Computed values

GLLB-SC predicts that Ge1 S2 Sn1 (space group Pmn21, orthorhombic) (+5.4% shear, axes [001] and [100]) (remark: doubtful: the k-points may have missed a band edge, or a crossing of bands) has an effective mass of electrons of 0.28 m_e.
LDA gives Ga1 Se1 Te1 Tl1 (space group R3m, rhombohedral) a heat of formation of -0.19 eV per atom.
r²SCAN gives Ca4BiAs (space group I4mm) a V/N of 30.3 Å3/atom.
PBE+U gives Li2Tl3VF9 (space group Pmc21) a heat of formation of -2.68 eV per atom.
SevenNet-l3i5 (machine-learned potential) gives epsilon-TiH2 (space group I4/mmm, tetragonal) a bulk modulus B of 160 GPa. Experiment gives TiH2 (I4/mmm) a bulk modulus of 146 GPa (powder, synchrotron X-ray diffraction in a diamond anvil cell to 34 GPa).
GGA-PBEsol gives Pt3IrGe2Si2 (space group Pm) (-1.5% biaxial strain in the (010) plane) a V/N of 15.1 Å3/atom.
BLYP predicts that Mn2 Se1 Te1 (space group P-6m2, hexagonal) (+1% biaxial strain in (11-20), no Poisson relaxation) has a net spin moment of 0.00 μ_B/atom.
GLLB-SC gives a two-dimensional structure of O2 Te1 a hole effective mass (harmonic mean over directions) of 0.665 m_e.
GGA-PBEsol gives MgCd2SnS4 (space group P3m1) a heat of formation of -0.68 eV per atom.
PBE+D3(BJ) gives Hf1 Se2 (space group P63/mmc, hexagonal) a density of 7.675 g/cc, a mean nearest-neighbor separation of 2.688 Å, a lattice parameter along the a axis of 3.636 Å, a lattice parameter c of 12.71 Å and a minimum Hf–neighbor distance d_min of 2.688 Å. In the lab, Hf1 Se2 (P-3m1) shows a density of 7.46 g/cm³.
GGA-PBE predicts that B4PAs2Sb (space group Pmm2) has a theoretical energy gap of 0.68 eV.
GLLB-SC gives tetragonal perovskite PbTiO3 a hole effective mass (harmonic mean over directions) of 0.724 m_e.